Calculated properties

r²SCAN+rVV10 run on spinel CdCr2Se4 in Fd-3m finished: heat of formation = -0.83 eV/atom
r²SCAN+U run on MnWCl5 in C2221, #20 finished: site magnetic moment (max.) = 4.39 Bohr magnetons, magnetization = 0.00 T
r²SCAN run on Gd2Pd in Pnma, #62 finished: heat of formation = -0.56 eV/atom
GGA-PBE run on LaCuS2 in P21/c, #14 finished: net magnetic moment μ = 0.00 Bohr magnetons per atom
r²SCAN run on Ba2InSbO6 in Fm-3m, #225 finished: volume per atom = 14.2 Å3/atom
r²SCAN run on Zr2Te in P63/mmc, #194 finished: net magnetic moment μ = 0.00 Bohr magnetons per atom
r²SCAN+U run on Ca3CoRhO6 in C2/c, #15 (remark: the magnetic order is undecided) finished: site magnetic moment (max.) = 2.65 Bohr magnetons, magnetization = 0.00 T, energy of the lowest non-ferromagnetic order relative to the ferromagnetic state = -1 meV per magnetic atom [experiment: Ca3CoRhO6 (R-3c): ordered moment = 3.7 μB (for Co, along c, ordered trigonal prismatic Co site, neutron diffraction), saturation moment per atom = 0.3636 μB (in a saturating field, field-induced saturation magnetisation)]
HSE06 run on Na4CdS3 in Imm2 finished: net magnetic moment μ = 0.00 Bohr magnetons per atom
r²SCAN run on Zn3FeSe4 in P-4m2, #115 finished: volume per atom = 22.7 Å3/atom
rev-vdW-DF2 run on ordered Zr0.5Ti0.5Cl in P3m1, #156 finished: heat of formation = -1.30 eV/atom
r²SCAN run on ScRe2 in P63/mmc, #194 finished: volume per atom = 17.1 Å3/atom [experiment: volume = 17.23 Å³/atom (diffraction)]
GGA-PBE run on K5AuP2 in P63/mmc, #194 finished: calculated band gap = 0.48 eV